DFT-HSE06 run on Ti5Co (Cmmm) finished: E_f = 0.00 eV atom⁻¹
DFT-PBEsol run on FeRuRh10 (C2/m) (remark: not the ground state) finished: magnetic moment = 0.26 μ_B/atom
BLYP run on Hf-Pt-Pd-Zn compound HfPtPdZn (I-4m2, no. 119) finished: V/N = 17.2 A^3/atom
PET-OMAD-S (machine-learned potential) run on BaRh2GeP (I4mm, no. 107) (remark: without LO-TO splitting) finished: highest-frequency Γ mode without LO–TO splitting = 340 cm⁻¹
PET-MAD-S 1.6 (machine-learned potential) run on Mg-Au-Cu compound Mg4AuCu (I422, no. 97) finished: bulk modulus = 59 GPa
LDA+SOC run on dinickel boride (I4/mcm, no. 140) finished: computed electronic band gap = 0.00 eV [experimental value: band gap 0 eV (metallic, no gap)]
MS2 run on rock salt hafnium carbide (Fm-3m, no. 225) finished: electronic density of states near the Fermi level (within about 0.4 eV) = 0.134 states/eV per atom
DFT-PBEsol run on barium iridium platinum oxide Ba2IrPtO6 (Fm-3m, no. 225) (remark: not the ground state) finished: computed electronic band gap = 0.00 eV
DFT (LDA) run on Sc-Pt-Ni-Ga compound ScPtNiGa (P-6m2, no. 187) finished: V/N = 15.1 A^3/atom
LDA (VWN) run on MgTiRhIn (F-43m), on the lattice of MgTiRhAl finished: computed direct band gap = 1.291 eV
DFT-PBEsol run on CsCo2P2 (I4/mmm) (remark: without LO-TO splitting) finished: highest-frequency Γ mode without LO–TO splitting = 400 cm⁻¹
DFT-r2SCAN run on calcium phosphide Ca2P (I4_1/amd, no. 141) finished: V/N = 33.9 A^3/atom
HISS run on lithium copper titanium telluride LiCu3TiTe4 (P-43m, no. 215) finished: V/N = 25.4 A^3/atom
DFT-PBEsol run on Ga3AlPBi3 (Pmm2, no. 25), at the lattice parameters of Ga3AlPSb3 finished: computed electronic band gap = 0.00 eV
DFT-PBEsol run on Cs2KLa3Te3Se3 (P1, no. 1) finished: E_f = -1.61 eV atom⁻¹
DFT-PBEsol run on Ba-Mg-Cu compound Ba2MgCu (R3m, no. 160) finished: computed electronic band gap = 0.00 eV
revTPSS run on ZnPSe (Pmn2_1, no. 31) finished: electronic density of states near the Fermi level (within about 0.2 eV) = 0.362 states/eV per atom
PBEsol0 run on LaNbO4 (P21/c) finished: computed electronic band gap = 4.25 eV [experimental value: LaNbO4 (monoclinic fergusonite, C2/c): band gap 4.35 eV (powder, UV-vis diffuse reflectance)]
r2SCAN+SOC run on In2Ga2N3Sb (Pm, no. 6) finished: electronic density of states near the Fermi level (within about 0.4 eV) = 0.115 states/eV per atom
vdW-DF-C09 run on barium lanthanum iridium germanide BaLaIr2Ge2 (P4mm, no. 99) finished: V/N = 22.8 A^3/atom
DFT-HSE06 run on Ba-Ca-Bi compound BaCa2Bi2 (P-3m1, no. 164) (remark: without LO-TO splitting) finished: highest-frequency Γ mode without LO–TO splitting = 172 cm⁻¹
DFT-PBEsol run on Rb4CdP2 (R-3m) finished: CBM effective mass = 0.26 m_e
DFT (LDA) run on In3AlP3Sb (Pmm2, no. 25) finished: V/N = 25.6 A^3/atom
DFT-HSE06 run on cuprite cuprous oxide, +3% biaxial strain parallel to (110), zero out-of-plane strain finished: computed electronic band gap = 1.87 eV [experimental value: unstrained Cu2O (cuprite, Pn-3m): band gap 2.17 eV]
DFT-HSE06 run on WInO4 (C2/m) finished: frequency of the highest optical mode at Γ in the computed cell = 853.8 cm⁻¹
DFT-HSE06 run on Mg-Pt-Ga compound MgPt2Ga (I4/mmm, no. 139) finished: elastic Debye temperature θ_D = 304.1 K
optB88-vdW run on MgCdGe2As4 (I-4) (remark: doubtful: it includes the strain energy of another functional's geometry) finished: E_f = -0.17 eV atom⁻¹
DFT-PBEsol run on Nb3AsP2 (P-6m2, no. 187) (remark: without LO-TO splitting) finished: highest-frequency Γ mode without LO–TO splitting = 393 cm⁻¹
DFT-r2SCAN run on barium copper arsenide BaCu2As2 (P4/nmm, no. 129) finished: E_f = -0.61 eV atom⁻¹
MACE-MPA-0 (machine-learned potential) run on Ta-Co-In compound TaCo2In (Fm-3m, no. 225) (remark: without LO-TO splitting) finished: highest-frequency Γ mode without LO–TO splitting = 201 cm⁻¹
DFT-PBEsol run on Sc-Zr-Zn compound ScZr2Zn (I-4m2, no. 119) finished: lowest zone-center optical phonon frequency (negative if imaginary) = 34.03 cm⁻¹
DFT-PBEsol run on In2Al3N5 (I-4m2) finished: V/N = 12.3 A^3/atom